Simulation summary

Compound, Space group, Case, Theory, Remark, Result, lab value
KMoO4, I41/a, -, DFT-PBE, doubtful, mean density of states in a window of roughly ±0.4 eV centred on EF 0.813 states/eV per atom, -
intermetallic ScZn5, P6/mmm, fixed ScNi5 cell, DFT-PBEsol, -, mean density of states in a window of roughly ±0.2 eV centred on EF 0.336 states/eV per atom, -
FeMnAs, P42/nmc, on the lattice of LiMnAs, BLYP, -, net spin moment 0.92 Bohr magnetons per atom, -
AsBrPbSr, Pmm2, pressurized to 1.5 GPa, PBE+D3, doubtful: it relaxed to a cell whose proportions differ from the given one's by over 8%, mean atomic volume 40.2 Å³ per atom, -
InAlN2, Cm, +0.8% biaxial strain in the (001) plane, DFT-PBEsol, -, mean atomic volume 12.9 Å³ per atom, -
MnP-type NiSi, -, under uniaxial strain of -1.2% in the [001] direction, CHGNet 0.3.0 (machine-learned potential), without LO-TO splitting, highest Γ-point phonon frequency 316 cm⁻¹, "NiSi (Pnma): highest zone-centre phonon = 398 cm⁻¹ (film, Raman scattering at room temperature)"
In4P3Sb, P-43m, -, DFT-PBE, -, heat of formation -0.17 eV/atom, -
ZrTa2HfN4 (zirconium tantalum hafnium nitride), Cmmm, pressurized to 3 GPa, DFT-PBE, -, mean atomic volume 11.2 Å³ per atom, -
GeHfN8Si4, Pm, ε_biax = +2.4% in the (001) plane, HSE06@PBE, -, theoretical Eg 4.32 eV, -
MnFe2Pd4Ni5, Pmm2, +2% biaxial strain in the (001) plane, DFT-PBEsol, -, d_max from Ni to its first coordination shell 2.679 Å; ε⊥ (normal to the (001) plane) -2.293 %, -
Ca2InSb (calcium indium antimonide), Amm2, -, DFT (LDA), -, heat of formation -0.78 eV/atom, -
τ-AlMn, -, -, DFT-PBEsol, -, net spin moment 1.13 Bohr magnetons per atom, -
Nb5N6 (niobium nitride), P63/mcm, -, DFT (LDA), -, mean atomic volume 10.7 Å³ per atom, volume = 11.02 Å³/atom (diffraction)
HgZn3S3Te, Cm, -0.75% uniaxial strain along [001], DFT-r2SCAN, -, E_strained − E_unstrained 0.235 meV atom⁻¹; axial stress under uniaxial loading (tensile positive) -0.438 GPa, -
hexagonal InNi2, -, -, DFT-PBEsol, -, mean atomic volume 13.5 Å³ per atom, volume = 13.56 Å³/atom (diffraction)
Mg2SSe, Ima2, -, PET-OMat-S (machine-learned potential), -, mean atomic volume 25.0 Å³ per atom, -
CsCl-type LiPd, -, ε_biax = +2% in the (001) plane, DFT-r2SCAN, without LO-TO splitting, highest Γ-point phonon frequency 378 cm⁻¹, -
MoS2Se2W, Pm, under uniaxial strain of +1.5% in the [100] direction, PBE+D3(BJ), -, d_max from W to its first coordination shell 2.537 Å; mean transverse strain ε_trans -0.319 %, -
Ge6Si5Sn, P3m1, ε_biax = -3% in the (0001) plane, DFT-PBEsol, -, mean atomic volume 21.4 Å³ per atom, -
LaTe3 (lanthanum telluride), Cmcm, under uniaxial strain of +2% in the [010] direction, LAK, -, mean density of states in a window of roughly ±0.2 eV centred on EF 0.185 states/eV per atom, -
rutile F2Mg, P42/mnm, ε_biax = +0.5% in the (001) plane, DFT-PBEsol, -, static dielectric constant ε0 5.3, unstrained F2Mg (P42/mnm): static permittivity = 5.1
ScN (scandium nitride), P63/mmc, pressurized to 10 GPa, PET-OMAD-S (machine-learned potential), -, mean atomic volume 12.4 Å³ per atom, ScN (Fm-3m) at ambient pressure: volume = 11.39 Å³/atom (diffraction)
Na4O8SSe, F222, "-3.6% uniaxial deformation along [100], cell otherwise fixed", r2SCAN+D3(BJ), -, E_strained − E_unstrained 5.134 meV atom⁻¹; axial stress under uniaxial loading (tensile positive) -3.735 GPa, -
CdF2 (cadmium fluoride), -, "two-dimensional crystal, +2% in-plane biaxial strain", PW91, -, electron affinity χ 4.92 eV, -